First-principles data

C18H14N2O2S2 in P21/c, no. 14
functional: r²SCAN+D3(BJ)
lattice constant b: 10.38 Å
lattice constant c: 18.47 Å
density: 1.591 g/cm³
mean distance to the nearest neighbour: 1.201 Å
β of the conventional cell: 91.98 °
experiment: a = 3.983, b = 10.6, c = 18.559 Å (single crystal, 296.2 K, single-crystal X-ray diffraction, on the paper's own axes)

CaMgSb2 in I4/mmm
functional: PBEsol
lattice constant a: 4.370 Å
lattice constant c: 22.36 Å
density: 4.791 g/cm³
mean distance to the nearest neighbour: 3.033 Å

HfTi5Sn4 in P4/m
functional: mBEEF
density of states within about 0.2 eV of the Fermi level: 0.862 states/eV per atom

Ba3GeS4 in P4/mmm, no. 123, in the Ba3SnS4 lattice
functional: r2SCAN
calculated smallest direct gap: 1.554 eV

YTaO4 in Cmc21, no. 36
functional: r2SCAN
volume: 13.2 Å³ per atom
experiment: YTaO4 (P2/c): volume = 12.21 Å³/atom (diffraction)

LiH4PCO3 in P21/c, +2.4% uniaxial strain along [010]
functional: r²SCANh
calculated smallest direct gap: 7.503 eV

Cs2SiH6 in Fm-3m, -1% uniaxial strain along [001]
functional: M08-SO
calculated smallest direct gap: 5.502 eV

CaMg5ZnCu in C2/c, no. 15
functional: HSE06
remark: doubtful: it includes the strain energy of another functional's geometry
formation energy: -0.07 eV per atom

AlVO4 in Cmcm, no. 63
functional: LDA
hole mass (harmonic mean over directions): 1.892 m_e

Ru7Ni3 in C2/m, no. 12
functional: HSE06
density of states within about 0.2 eV of the Fermi level: 0.830 states/eV per atom

PbFe4As10O22 in P-1, +1% biaxial strain in the (001) plane
functional: rVV10
remark: not the ground state
volume: 15.3 Å³ per atom
experiment: unstrained PbFe4As10O22 (P-1): volume = 15.02 Å³/atom (diffraction)

Ba2RuFeSe6 in Fm-3m, no. 225
functional: LDA
net magnetic moment: 0.41 μB per atom

Hf3ZrO8 in I-42m, +2% biaxial strain in the (001) plane, other dimensions held
functional: r2SCAN
lowest optical phonon at the zone centre (negative if imaginary): -52.36 cm⁻¹
mean electronic relative permittivity: 4.823
long-wavelength refractive index (mean over directions): 2.196
birefringence (extraordinary less ordinary index): -0.156

In2Ga2PSb3 in P3m1, no. 156
functional: PBEsol
elastic constant C44: 20.45 GPa
Poisson's ratio (Hill average): 0.294
Vickers hardness (empirical estimate): 3.535 GPa
longitudinal speed of sound in a polycrystal: 3.847 km/s
transverse speed of sound in a polycrystal: 2.079 km/s
elastic Debye temperature: 224.0 K

CoNi2 in C2/m, no. 12, uniaxial [010] strain of -3%
functional: PBEsol+DMFT
largest lasting moment of a d shell in the paramagnet: 1.033 μB
largest instantaneous moment of a d shell: 1.676 μB
mass enhancement of the quasiparticles: 2.394

V6CrGe in Pm-3, no. 200, uniaxial [001] strain of -1.2%
functional: PBEsol
volume: 12.7 Å³ per atom